Calculated properties

crystal  symmetry  method  result  experiment
rhombohedral BaPb$_2$WO$_6$  R3  r2SCANh  calculated E$_g$ (direct) 3.46 eV; mass density 8.56 g/cc; energy above the lowest-energy combination of other phases 96 meV/atom  -
monoclinic SiAs  -  DFT-HSE06  calculated E$_g$ (direct) 1.64 eV  band gap = 1.45 eV (powder, diffuse reflectance)
Cs2KZrOF5  I4mm  DFT-HSE06  calculated E$_g$ (direct) 6.70 eV  -
tetragonal K$_2$TeBr$_4$  P4/mmm  DFT-HSE06  calculated E$_g$ (direct) 1.88 eV  -
orthorhombic K$_2$NaOsO$_6$  Fmm2  DFT-r2SCAN  calculated E$_g$ (direct) 1.41 eV  -
K2AgBi  Cmcm  DFT-HSE06  calculated E$_g$ (direct) 1.65 eV  -
tavorite LiFe(SO$_4$)F  P-1  r2SCAN+U  calculated E$_g$ (direct) 3.42 eV  -
trigonal K$_3$Sc$_5$O$_9$  P-3m1  DFT-PBE  calculated E$_g$ (direct) 4.01 eV  -